{"compound": "MnZn₄", "space_group": "Im3̄m", "method": "PBEsol", "remark": "not the ground state", "computed band gap [eV]": 0.00}
{"compound": "NaLaZr2O6", "space_group": "Pmma", "system": "+3.6% biaxial strain in the (010) plane", "method": "r2SCAN", "computed band gap [eV]": 3.93}
{"compound": "GaAlPAs", "space_group": "R3m", "system": "+1% biaxial strain in the (11-20) plane, other dimensions held", "method": "PBEsol", "computed band gap [eV]": 1.11}
{"compound": "ScInN₂", "space_group": "P4/mmm", "system": "-0.5% uniaxial strain along [001]", "method": "HSEsol", "computed band gap [eV]": 1.72}
{"compound": "WMoS₂Te₂", "space_group": "P3m1", "system": "+4.5% shear strain between [1-100] and [11-20]", "method": "optB88-vdW", "remark": "doubtful: the gap is so narrow that the bands may be crossed or inverted", "computed band gap [eV]": 0.08}
{"compound": "Ag₂CO₃", "space_group": "C2/m", "method": "PBE", "computed band gap [eV]": 0.43, "expt.": "Ag2CO3 (monoclinic, P21/m): band gap 2.5 eV"}
{"compound": "SnSSe", "space_group": "P3m1", "method": "PBE0@PBE", "computed band gap [eV]": 1.77, "expt.": "SnSSe (alloy, P-3m1): band gap 1.59 eV (nanostructure, diffuse reflectance)"}
{"compound": "BaSrTi₂O₆", "space_group": "Amm2", "system": "-1.2% biaxial strain in the (001) plane", "method": "HSE06", "computed band gap [eV]": 3.51, "expt.": "Ba0.5Sr0.5TiO3 (alloy, Pm-3m): optical gap 3.96 eV (film)"}
{"compound": "cubic perovskite LaAlO₃", "system": "+1% biaxial strain in the (111) plane", "method": "HSE06@PBE", "computed band gap [eV]": 5.11, "expt.": "unstrained LaAlO3 (perovskite, R-3c): band gap 5.6 eV"}
{"compound": "TaWSe₄", "space_group": "C2/m", "system": "+2% uniaxial strain along [001]", "method": "PBE+D3(BJ)", "computed band gap [eV]": 0.00}
{"compound": "CdZnSeTe", "space_group": "P3m1", "system": "+1% biaxial strain in the (0001) plane, other dimensions held", "method": "r2SCAN", "computed band gap [eV]": 0.38}
{"compound": "GeTiO₃", "space_group": "R3̄", "system": "-3% biaxial strain in the (0001) plane, other dimensions held", "method": "HSEsol", "computed band gap [eV]": 1.79}